DFT results

Crystal  Space group  Functional  Remark  Result  measured
beta-KBiS2  -  GW (G0W0@r2SCAN)  -  calculated least direct gap 2.69 eV; quasiparticle weight at valence top 0.75; quasiparticle weight at conduction bottom 0.80; calculated band gap with spin-orbit coupling 1.78 eV; calculated least direct gap with spin-orbit coupling 2.11 eV  band gap = 1.55 eV (powder, diffuse reflectance); KBiS2 (alloy, Fm-3m): band gap = 1.23 eV (diffuse reflectance)
VP2O7  P-1  HSE06  -  calculated least direct gap 2.76 eV  -
Mn2V3O8  No. 12  r2SCAN+U  -  calculated least direct gap 1.00 eV  -
NiMoO4  No. 63  GW (G0W0@r2SCAN)  -  calculated least direct gap 4.13 eV; calculated band gap with spin-orbit coupling 4.10 eV; quasiparticle weight at valence top 0.67; quasiparticle weight at conduction bottom 0.69  NiMoO4 (C2/m): smallest direct gap = 2.99 eV (single crystal, 295 K, optical absorption), band gap = 2.2 eV
PrNdCl6  No. 174  HSE06  4f levels left out  calculated least direct gap 5.64 eV  -
C10H14N2O3  No. 2  r2SCAN+rVV10  -  calculated least direct gap 2.19 eV  -
C18H32Cl2N12O4Zn  No. 2  HSE06  -  calculated least direct gap 5.56 eV; calculated band gap with spin-orbit coupling 5.52 eV  -
KHgP3O9  No. 19  HSE06  -  calculated least direct gap 5.06 eV; calculated band gap with spin-orbit coupling 4.91 eV; calculated least direct gap with spin-orbit coupling 4.99 eV  -